{"formula": "InGa3O6", "sg": "R3, No. 146", "case": "+2.4% biaxial strain parallel to (0001), zero out-of-plane strain", "xc": "DFT-PBEsol", "calculated minimum vertical band gap [eV]": 1.818, "lab value": "In0.5Ga1.5O3 (alloy, monoclinic beta-Ga2O3 type (dominant), C2/m): band gap = 4.55 eV (film)"}
{"formula": "Mg2SiO4", "sg": "P-3m1, No. 164", "case": "biaxially strained by +3% in the (10-10) plane", "xc": "r²SCAN+D3(BJ)", "calculated minimum vertical band gap [eV]": 5.352, "lab value": "unstrained Mg2SiO4 (forsterite, Pnma): band gap = 8.7 eV (300 K, normal-incidence specular reflectance)"}
{"formula": "WMoTe4", "sg": "Cm, No. 8", "case": "+2% biaxial strain parallel to (100), zero out-of-plane strain", "xc": "DFT-PBEsol", "calculated minimum vertical band gap [eV]": 0.917}
{"formula": "Ga3AlN4", "sg": "P3m1", "xc": "HSE06@PBE", "calculated minimum vertical band gap [eV]": 3.841, "lab value": "Ga3AlN4 (alloy, P63mc): band gap = 3.95 eV (film, 106 nm, 300 K, spectroscopic ellipsometry)"}
{"formula": "willemite-II Si3N4", "sg": "I-43d", "xc": "DFT-PBE", "calculated minimum vertical band gap [eV]": 4.234, "lab value": "Si3N4 (γ, spinel, Fd-3m): band gap = 5.05 eV"}
{"formula": "YTaO4", "sg": "P-4m2", "xc": "HSEsol", "calculated minimum vertical band gap [eV]": 4.223, "lab value": "YTaO4 (C2/c): band gap = 5.0 eV (transmittance)"}
{"formula": "AlGa5P6", "sg": "Cm", "case": "+2% biaxial strain in the (100) plane", "xc": "PBEsol+D3(BJ)", "calculated minimum vertical band gap [eV]": 1.331}
{"formula": "GeSb2Te4", "case": "sheet", "xc": "DFT (LDA)", "calculated minimum vertical band gap [eV]": 0.808}
{"formula": "cinnabar (HgS)", "sg": "P3_221, No. 154", "case": "biaxially strained by -3% in the (0001) plane", "xc": "GW (G0W0 from PBE)", "calculated minimum vertical band gap [eV]": 1.698, "lab value": "unstrained HgS (cinnabar (alpha), P3121): band gap = 2.1 eV (direct)"}
{"formula": "vacancy-ordered double perovskite Cs2PtCl6", "sg": "Fm-3m, No. 225", "case": "biaxially strained by +0.75% in the (001) plane", "xc": "HSE06@PBE", "calculated minimum vertical band gap [eV]": 3.412, "lab value": "unstrained Cs2PtCl6 (Fm-3m): optical gap = 2.16 eV (powder)"}
{"formula": "GeSiN2O", "sg": "P2_1, No. 4", "case": "-2% uniaxial strain parallel to [010]", "xc": "revTPSS", "calculated minimum vertical band gap [eV]": 4.002}
{"formula": "MgZnO2", "sg": "R3m, No. 160", "case": "P = 2 GPa", "xc": "HSE06@PBE", "calculated minimum vertical band gap [eV]": 3.505, "lab value": "MgZnO2 (alloy, P63mc): band gap = 4.5 eV (film)"}
{"formula": "Ga2AlP3", "sg": "P3m1, No. 156", "xc": "mBJ", "calculated minimum vertical band gap [eV]": 2.744}
{"formula": "Cs2HfMgBr6", "sg": "P-3m1, No. 164", "xc": "WC", "remark": "doubtful: the gap is so narrow that the bands may be crossed or inverted", "calculated minimum vertical band gap [eV]": 0.278}
{"formula": "SrI2", "sg": "Fm-3m, No. 225", "xc": "DFT-PBE", "calculated minimum vertical band gap [eV]": 3.178}
{"formula": "Bi2S3", "case": "sheet", "xc": "DFT-HSE06", "calculated minimum vertical band gap [eV]": 2.067}
{"formula": "ScInN2", "sg": "P3m1, No. 156", "xc": "PBE0", "calculated minimum vertical band gap [eV]": 3.105}
{"formula": "Na2Sr2CS", "sg": "P-6, No. 174", "xc": "optB88-vdW", "remark": "doubtful: the gap is so narrow that the bands may be crossed or inverted", "calculated minimum vertical band gap [eV]": 0.099}
{"formula": "ε-FeSi", "case": "+1% biaxial strain parallel to (111), zero out-of-plane strain", "xc": "DFT-PBE", "remark": "doubtful: the gap is so narrow that the bands may be crossed or inverted", "calculated minimum vertical band gap [eV]": 0.158, "lab value": "unstrained FeSi (P213): smallest direct gap = 0.08 eV (single crystal, 4.2 K, infrared reflectivity and THz spectroscopy)"}
{"formula": "HgZnS2", "sg": "R3m, No. 160", "case": "biaxially strained by +1% in the (0001) plane", "xc": "HSE06@PBE", "calculated minimum vertical band gap [eV]": 1.272}
{"formula": "InGa5P6", "sg": "Cm, No. 8", "xc": "PBE0@PBE", "calculated minimum vertical band gap [eV]": 2.600}
{"formula": "SnPtSe2S2", "case": "sheet, +3% biaxial strain in its plane", "xc": "DFT-PBE", "calculated minimum vertical band gap [eV]": 1.294}
{"formula": "HfO2", "sg": "Pca21", "case": "+2.4% uniaxial strain along [100]", "xc": "HSE06@PBE", "calculated minimum vertical band gap [eV]": 6.472, "lab value": "unstrained HfO2 (monoclinic, P21/c): smallest direct gap = 5.61 eV (powder, 300 K, diffuse reflectance)"}
{"formula": "NaLiTa2O6", "sg": "R3, No. 146", "xc": "HSE06@PBE", "calculated minimum vertical band gap [eV]": 5.235}